| compound | symmetry | case | method | remark | highest zone-center phonon [cm-1] | experiment |
|---|---|---|---|---|---|---|
| CuS | P4_2/mmc | - | PET-OMAD-S (machine-learned potential) | without LO-TO splitting | 346 | CuS (hexagonal covellite, P63/mmc): highest zone-centre phonon = 471 cm⁻¹ (film, Raman spectroscopy) |
| PbS | - | two-dimensional structure | DFT-PBEsol | without LO-TO splitting | 269 | - |
| AgNaO | P4/nmm | - | DFT-PBE | without LO-TO splitting | 368 | - |
| CuAu-I ordered In0.5Ga0.5As | - | uniaxial [110] strain of +1% | DFT-PBEsol | without LO-TO splitting | 236 | - |
| ordered AlP0.5As0.5 | R3m | - | WC | without LO-TO splitting | 422 | - |
| theta-Al2O3 | - | uniaxial [010] strain of +1% | DFT-PBE | without LO-TO splitting | 800 | unstrained Al2O3 (corundum, R-3c): highest zone-centre phonon = 751 cm⁻¹ (ceramic, Raman backscattering) |
| B2 AuMg | - | uniaxial [001] strain of +3.6% | EAM (force field) | without LO-TO splitting | 268 | - |
| 4H-SiC | P63mc | -0.8% uniaxial strain along [0001] | GFN1-xTB (tight binding) | without LO-TO splitting | 771 | unstrained SiC (3C (zinc blende), F-43m): highest zone-centre phonon = 797.5 cm⁻¹ (292 K, FTIR reflectance) |
| spinel MgAl2S4 | - | - | DFT-PBEsol | without LO-TO splitting | 423 | - |
| rock salt ScBi | Fm-3m | uniaxial [111] strain of -0.5% | PET-MAD-S 1.6 (machine-learned potential) | without LO-TO splitting | 181 | - |
| rock-salt SnTe | Fm-3m | -1% biaxial strain in the (110) plane | PET-MAD-S 1.6 (machine-learned potential) | without LO-TO splitting | 30 | unstrained SnTe (rock salt, Fm-3m): zone-centre TO phonon = 3.2 meV (4 K) |
| Nb2SSe3 | P3m1 | - | GFN1-xTB (tight binding) | without LO-TO splitting | 317 | - |
| Fe4Co3Pd | P4/mmm | - | PET-OMat-S (machine-learned potential) | without LO-TO splitting | 279 | - |
| MgAl2ZrO6 | Imm2 | - | SevenNet-0 (machine-learned potential) | without LO-TO splitting | 741 | - |
| In2GaAlAs4 | Pmm2 | - | DFT-PBEsol | without LO-TO splitting | 338 | - |
| B2 MgAg | Pm-3m | - | DFT-PBEsol | without LO-TO splitting | 210 | - |
| KCuTiN2 | P-4m2 | under biaxial strain of +0.5% in the (001) plane | PET-OMAD-S (machine-learned potential) | without LO-TO splitting | 537 | - |
| Ga7P5As2 | R3m | - | DFT-PBE | without LO-TO splitting | 370 | - |
| TaOs2Al | Fm-3m | - | MACE-MPA-0 (machine-learned potential) | without LO-TO splitting | 297 | - |
| TaSi4C5 | P3m1 | - | PET-OMat-S (machine-learned potential) | without LO-TO splitting | 848 | - |
| hexagonal ZnS | - | under biaxial strain of -2% in the (0001) plane | DFT-PBE | without LO-TO splitting | 328 | unstrained ZnS (F-43m): highest zone-centre phonon = 277 cm⁻¹ (Raman scattering at room temperature) |
| HfTi5N6 | P-6m2 | - | PET-MAD-S 1.6 (machine-learned potential) | without LO-TO splitting | 710 | - |
| Ba2SbI | P4/mmm | - | revPBE+D3(BJ) | without LO-TO splitting | 118 | - |
| Cu3NbSe4 | P-43m | same cell size and shape as Cu3NbS4 | DFT-PBEsol | without LO-TO splitting | 325 | - |
| Hg6S2SeTe3 | Cm | - | SevenNet-0 (machine-learned potential) | without LO-TO splitting | 221 | - |
| Cu2InGaO4 | P-6m2 | - | r2SCAN+D4 | without LO-TO splitting | 749 | - |
| Ti2CoCu | Pm | - | PET-OMat-S (machine-learned potential) | without LO-TO splitting | 291 | - |
| Pb2Bi2Te5 | P-3m1 | - | r2SCAN+rVV10 | without LO-TO splitting | 139 | - |
| CdZnSSe | P3m1 | ε_biax = -2.25% in the (0001) plane, all other strains zero | PET-OMat-S (machine-learned potential) | without LO-TO splitting | 274 | - |
| Zn4S2SeTe | P3m1 | - | Stillinger-Weber (force field) | without LO-TO splitting | 446 | - |
| Ba2HgGeO5 | Pmm2 | - | MACE-MPA-0 (machine-learned potential) | without LO-TO splitting | 738 | - |
| BaSrZr2O6 | Pmm2 | - | MACE-MPA-0 (machine-learned potential) | without LO-TO splitting | 746 | - |